SnThF8 (Pmm2) was studied in r2SCAN+rVV10, where its enthalpy of formation equals -3.5 eV atom⁻¹.

Within r2SCAN+rVV10, Zn2HgF6 (Pnma) is found to have an electron density-of-states effective mass of 0.45 m0, a smallest principal value of the conduction-band effective mass tensor of 0.44 m0, an electron effective mass in the heaviest direction of 0.47 m0, an interband spacing to the next-higher band at the electron band edge of 1.26 eV, a m*_DOS,h of 7.34 m0 and a smallest principal effective mass of holes of 1.24 m0.

SnCl2F2 (I4/mmm) was studied in rev-vdW-DF2, where its atomic volume equals 24 A^3/atom.

Within r2SCAN, Pd2Pt2In (C2/m) is found to have a net magnetization of 0.0 μB per atom.

HfO2: monoclinic HfO2 with 2 F and 1 Ti added, and 1 Hf and 1 O removed, structure 616f63 was studied in PBEsol, where its relative energy (starting structure = 0) equals -0.28 eV.

Within r2SCAN+rVV10, a (0001)-oriented beta-CoO2H surface (treated as non-magnetic) is found to have an ionization potential (IP) of 4.2 eV.

Within r2SCAN, Au2Ag2Np (C2/m) is found to have a theoretical band-gap energy of 0.0 eV.

Within r2SCAN, CsPdSi (C2/m) is found to have a net magnetization of 0.1 μB per atom.

KSiBO4 (P6_3) was studied in r2SCAN, where its atomic volume equals 12 A^3/atom.

Within r2SCAN+rVV10, orthorhombic PbCl2 is found to have a theoretical band-gap energy of 3.4 eV. As measured, it has a band gap of 4.86 eV (orthorhombic, 5 K, from n=1 and n=2 excitons, assumed hydrogenic, exciton series).

Within r2SCAN+rVV10, a (312)-oriented alpha-KHF2 surface is found to have a surface energy γ of 0.4 J m-2.

chloromagnesite (MgCl2) was studied in DD-RSH-CAM, where its theoretical smallest vertical gap relative to the band gap Eg, both from DD-RSH-CAM equals 0.00 eV.

Cs2GeI4 (Fmm2) was studied in r2SCAN+rVV10, where its net magnetization equals 0.0 μB per atom.

Within HSE06, with the vacuum from r2SCAN+rVV10, a (110)-oriented half-Heusler IrHfSb surface (F-43m) is found to have an ionization energy (HSE06) of 4.44 eV and an electron affinity χ calculated with HSE06 of 2.68 eV.

cubic perovskite MnSrO3 was studied in r2SCAN+U, where its atomic volume equals 11 A^3/atom. When MnSrO3 (P63/mmc) is measured, the volume is 11.64 Å³/atom (diffraction).

TaReO6 (R3) was studied in r2SCAN+rVV10, where its enthalpy of formation equals -2.3 eV atom⁻¹.

Within r2SCAN, L21 VRu2Si is found to have a theoretical band-gap energy of 0.0 eV.

Within PBE, PtBaNa (F-43m) is found to have a maximum local moment m_max of 0.03 μ_B, a saturation magnetization of 0.04 T, an unsigned degree of spin polarisation at EF of 4 % and an E(lowest non-FM order) − E(FM) of 1 meV per magnetic atom.

Within r2SCAN, Sn4Cu4Th3 (Immm) is found to have a net magnetization of 0.0 μB per atom.

Within r2SCAN+rVV10, BiSr2F (P4/mmm) is found to have a theoretical band-gap energy of 0.4 eV.

Within r2SCAN+rVV10, PbAcBa2 (Fm-3m) is found to have an enthalpy of formation of -0.1 eV atom⁻¹.

Ga knocked out of GaP at −1% strain was studied in PBEsol with the dimer method, where its return barrier Eb equals 0.404 eV.

PtIrCl8 (C2/m) was studied in r2SCAN+rVV10, where its ρ_calc equals 4.73 g cm⁻³, its energy above the convex hull of competing phases equals 36 meV per atom and its energy of cohesion equals 3.04 eV atom⁻¹.

Within r2SCAN+rVV10, YbCs2I2F2 (I4/mmm) is found to have a theoretical band-gap energy of 1.0 eV.

hexagonal 4H-SiC with Al at a doping level of 10^17.6 cm⁻³ (growth conditions: 1200 °C, anion share 1) was studied in HSE06 defect energies in mass action (remark: an upper limit), where its log10 of the compensating charge density in cm⁻³ equals 12.

Within r2SCAN+rVV10, YNa2CsCl6 (P2_1) is found to have a net magnetization of 0.0 μB per atom.

AlVMoO7 (P21) was studied in r2SCAN, where its net magnetization equals 0.0 μB per atom.

The (301) surface of β-Sn (I41/amd) was studied in r2SCAN (remark: perhaps lowered by a distortion), where its surface energy γ equals 0.5 J m-2. In the lab, Sn (I41/amd) shows a mean surface energy of 0.685 J/m² (solid-vapour, at the melting point).

phosphorus-doped CdTe containing 50 mol% ZnTe, with a dopant concentration of 10^19 cm⁻³, after growth in 10^0 bar of hydrogen at 950 °C and anion share 0.15 followed by annealing at 400 °C was studied in r2SCAN, where its log₁₀ of the hole density in cm⁻³ equals 19.00, its acceptor ionization energy equals 0.0472 eV, its log10 of the compensating charge density in cm⁻³ equals 15.08 and its dopant supersaturation equals -0.605 eV.

TaVO2(PO4)2 (P4/n) was studied in r2SCAN, where its enthalpy of formation equals -2.6 eV atom⁻¹.

Within HSE06, cubic double perovskite WZnBa2O6 is found to have a theoretical Eg (direct) of 4.56 eV.

CsLi3Pt6 (P-62m) was studied in r2SCAN, where its atomic volume equals 20 A^3/atom.